First-principles data

crystal; space group; functional; volume [Å³ per atom]; experiment
Al2 O5 Si1; P2₁; r2SCAN0; 9.0; Al2 O5 Si1 (P-1): volume 9.14 Å³/atom (diffraction)
Cs3 Cu1 O3; Cmcm; r2SCAN+rVV10; 24.2; -
H3IO2; P-1; r2SCAN+D4; 13.7; -
BeNiMnO4; Pnma; r2SCAN+U; 8.7; -